First-principles data

We ran PET-MAD-S 1.6 (machine-learned potential) on the point defect W$_{Ta}$ in Hf$_2$TaNbN$_4$ in P3m1, #156 (1 of 4 replaced) and found that its substitution energy is 2.44 eV.
When the neutral point defect V$_{In}$ (site 2 of 2) in In$_2$GaAl$_2$P$_5$ in Cm, #8 (30 atoms per supercell) is calculated with PBEsol+D3(BJ), the largest spin moment on one atom is 0.561 μB.
When TiIrO4 in Cmmm is calculated with MACE-MPA-0 (machine-learned potential), the volume is 11.1 Å³/atom.
When Li$_3$NbS$_4$ in P$\bar{4}$3m, #215 is calculated with GW (G0W0@PBE), the calculated band gap is 5.09 eV.
When CuPt-ordered Ga$_2$PAs(11$\bar{2}$0) (thickness t = 3.9 Å) is calculated with DFT-r2SCAN (remark: doubtful: it includes the strain energy of another functional's geometry), the surface energy is 0.62 J/m2.
When an isolated sheet of MgCl$_2$ is calculated with DFT (LDA), the mean in-plane Young's modulus of the sheet is 35.99 N/m.
We ran DFT-PBEsol on Rb2K3Ba3 in Pmma and found that its lattice constant a is 4.813 Å, its lattice constant b is 15.08 Å and its lattice constant c is 15.23 Å.
We ran MACE-MPA-0 (machine-learned potential) on Pd2TeSe3 in P21 (remark: without LO-TO splitting) and found that its highest zone-center phonon frequency is 163 cm-1.
When an isolated sheet of 3R graphite (C) (2-layer-thick film) is calculated with r²SCAN+rVV10 (remark: doubtful), the work function is 4.36 eV. In experiments on C (graphene monolayer, P63/mmc), the work function is 4.4 eV (monolayer, UPS).
When Al$_2$AsBi in R3m, #160 is calculated with DFT-PBE, the volume is 28.1 Å³/atom.
We ran PET-OMAD-S+D3(BJ) (machine-learned potential) on Hf$_2$TiS$_6$ in P$\bar{1}$, #2 and found that its volume is 19.1 Å³/atom.
We ran DFT-PBEsol on NiCo$_2$Si$_6$(100) in Immm, #71 (thickness t = 5.7 Å) and found that its work function is 4.95 eV.
We ran DFT-PBE on Sr$_3$CaAs$_2$H$_2$ in Fmmm, #69 and found that its energy of mixing from Sr2AsH and Ca2AsH in the P4/mmm structure is 14.06 meV/atom.
We ran DFT-PBEsol on a neutral Pt vacancy in PtNiCuAl2 in P3m1 (30-atom cell, from the pure elements) and found that its formation energy is 2.51 eV.
We ran rSCAN on an isolated sheet of WSeTe in P$\bar{3}$m1, #164 (1L nanosheet) (remark: doubtful) and found that its ionization energy is 5.55 eV.
When an isolated sheet of WMoSSe$_3$ in Cm, #8 (1L nanosheet) is calculated with HSE06@PBE, the calculated smallest direct gap is 2.034 eV.
When the point defect Nb$_{W}$ in HfWO$_5$ in Pmma, #51 (1 of 4 replaced) is calculated with DFT-PBE (remark: doubtful: it includes the strain energy of another functional's geometry), the substitution energy is -0.47 eV.
When the neutral point defect H$_{i}$ in TaWN$_2$ in Pmm2, #25 (32 atoms per supercell) is calculated with DFT-PBEsol, the density of states within about 0.4 eV of the Fermi level is 0.385 states/eV per atom.
When Al$_3$NPAs(010) in Imm2, #44 (thickness t = 3.7 Å) is calculated with DFT-r2SCAN, the mean distance to the nearest neighbour is 2.075 Å, the distance between the film's outermost nuclei is 4.883 Å and the shortest distance between two atoms is 1.805 Å.
We ran HSEsol on the point defect F$_{O}$ (1-fold site) in PbTi$_2$SnO$_6$ in P4mm, #99 (8.33% F doping) and found that its calculated widest gap near the Fermi level is 1.191 eV, its calculated gap between filled and empty levels is 0.623 eV, its net spin moment of the cell is 0.999 μB and its largest spin moment on one atom is 0.833 μB.
When the point defect In$_{Mo}$ in WMoSe$_4$ in P$\bar{6}$m2, #187 (1 of 4 replaced) is calculated with PBE+D3(BJ), the calculated widest gap near the Fermi level is 0.447 eV and the calculated gap between filled and empty levels is 0.000 eV. When Mo0.5W0.5Se2 (monolayer, P63/mmc) is measured, the optical gap is 1.57 eV (monolayer, 300 K, photoluminescence).
When zinc-blende CdSe in F-43m is calculated with DFT-PBEsol, the lattice constant a is 6.073 Å. Experiment gives it a = 6.05 Å (β (cubic)).
When the neutral point defect V$_{Hf}$ in Hf$_2$Ta$_3$C$_5$ in C2/m, #12 (30 atoms per supercell) is calculated with DFT-PBEsol, the density of states within about 0.4 eV of the Fermi level is 0.237 states/eV per atom.
When the (110) surface of fluorite-type PtAl2 in Fm-3m (12.6 Å film) is calculated with DFT-PBEsol, the density of states within about 0.2 eV of the Fermi level is 0.426 states/eV per atom.
When Zr$_2$Ir(101) in I4/mcm, #140 (thickness t = 6.4 Å) is calculated with DFT-PBEsol, the density of states within about 0.2 eV of the Fermi level is 1.227 states/eV per atom.
We ran DFT-PBEsol on the (11-20) surface of Ge2SiC in P3m1 (5.3 Å film) and found that its work function is 5.03 eV.
We ran PBE+D3(BJ) on In$_4$GaP$_4$As(010) in Cm, #8 (thickness t = 4.1 Å) and found that its electron affinity is 3.45 eV.
When GeSSe in P3m1, #156 is calculated with DFT (LDA), the formation energy is -0.24 eV/atom.
When MgZnSi$_2$N$_4$ in Pc, #7 is calculated with B3LYP, the calculated band gap is 5.51 eV.
When the point defect Ag$_{Cd}$ (next to 2 S and 2 Se) in Cd$_5$S$_3$Se$_2$ in I$\bar{4}$m2, #119 (20% Ag doping) is calculated with DFT-r2SCAN, the calculated widest gap near the Fermi level is 0.883 eV and the calculated gap between filled and empty levels is 0.000 eV.
We ran PBE0 on NaBiZrTiO$_6$ in Cm, #8 and found that its calculated band gap is 5.11 eV.
We ran DFT-PBEsol on the point defect Li$_{Cu}$ (site 4 of 4) in Co$_2$NiCu$_2$ in P3m1, #156 (8.33% Li doping) and found that its largest spin moment on one atom is 1.612 μB.